Computed values

CaIrO₃ [R-3] by DFT (r2SCAN) -> bulk elastic modulus 152 GPa [measured: CaIrO3 (Cmcm): bulk modulus 180.2 GPa (powder, in situ x-ray diffraction under pressure)]
CoZn₃ [I4/mmm], (213) facet by r2SCAN+rVV10 -> surface formation energy 1.76 J/m^2
tetragonal LaVO₄ [I4₁/amd] by hybrid DFT (HSE06) -> computed E_g^dir 4.70 eV, calculated density 4.64 g/cm³
KCu₃Ni₃Sc(P₂O₇)₄ [P2] by r2SCAN+U -> formation energy from the elements -2.21 eV atom⁻¹
GaTi₄N₃ [P6₃/mmc] by DFT (r2SCAN) -> modulus of elasticity in shear 158 GPa, Young's modulus of elasticity 381 GPa
Gd₄LuSc₃O₁₂ [P-1] by DFT (r2SCAN) (remark: the magnetic order is undecided) -> maximum magnetic moment on an individual atom 6.84 Bohr magnetons, magnetization 0.00 T, FM stabilisation energy against the most favourable competing order -3 meV per magnetic atom
Ir3Sb3Te8 [Cmcm], (010) surface by RPBE -> RPBE adsorption energy of CO -0.01 eV, RPBE adsorption energy of COOH 0.45 eV, difference in adsorption energies ΔΔE_ads(CO − COOH) at the RPBE level -0.46 eV
CaY₂ZrTe₆ [C2/m] by r2SCAN+rVV10 -> formation energy from the elements -1.50 eV atom⁻¹
LiCdAlP₂ [I2₁2₁2₁] by an optimally tuned hybrid (PBE-based, with a spin-orbit correction) -> computed E_g,dir − E_g,fund (OT hybrid functional) 0.00 eV
BiSi₃Te₆ [C2/m] by r2SCAN+rVV10 -> bulk elastic modulus 19 GPa
Ni2CuAl [P4/mmm] by DFT (r2SCAN) -> modulus of elasticity in shear 91 GPa, Young's modulus of elasticity 235 GPa
CsRbPdTeO₅ [P2₁/m] by DFT (r2SCAN) -> net spin moment 0.00 μ_B/atom
Sr₂AlHF₆ [Pnma], (010) facet by DD-RSH-CAM, as a correction to r2SCAN+rVV10 -> E_vac − E_VBM (DD-RSH-CAM) 8.03 eV, E_vac − E_CBM (DD-RSH-CAM) -0.72 eV
Ag₁₁Cr₆O₂₄ [C2/m] by r2SCAN+U -> volume per atom 13.1 Å³ per atom
Li3CuCd6 [P21/m] by r2SCAN+rVV10 -> elongation of the Wulff polyhedron 1.07, flatness of the Wulff polyhedron 1.05, dominant facet family's share of the equilibrium crystal shape (ECS) area 16 %, ⟨γ⟩_Wulff 0.85 J/m^2, nanoparticle formation energy (size 5 nm) -0.027 eV atom⁻¹, sphericity of the Wulff shape 0.95
IrPt₃Si₂ [I-42d], (100) facet by DFT (r2SCAN) -> surface formation energy 2.10 J/m^2
Ag₆NbP₅N₁₂ [Pc] by r2SCANh -> volume per atom 11.6 Å³ per atom
α-SrSiO₃ [C2/c] by DFT (r2SCAN) -> STH level depth 2.38 eV, hole self-trapping energy 0.90 eV
CoNi₃Pd₂ [C2/m] by DFT (r2SCAN) -> calculated density 10.10 g/cm³, energy relative to competing phases 78 meV per atom, cohesive energy of the solid 4.40 eV atom⁻¹, D(E_F) 0.90 per eV per atom
MoSeCl [P-1] by r2SCAN+rVV10 -> volume per atom 20.9 Å³ per atom
C₂F₄ [P2₁/c] by rev-vdW-DF2 -> formation energy from the elements -1.20 eV atom⁻¹
ZnAlPS [Pmc2₁] by DFT (r2SCAN) -> calculated density 3.21 g/cm³, energy relative to competing phases 11 meV per atom, cohesive energy of the solid 3.71 eV atom⁻¹
BiGa₂O₃F₃ [P31m] by r2SCAN+rVV10 -> computed band gap E_g 4.45 eV
Sr₉Ti₄O₁₇ [I4/mmm], (001) facet by DFT (r2SCAN) -> surface formation energy 0.75 J/m^2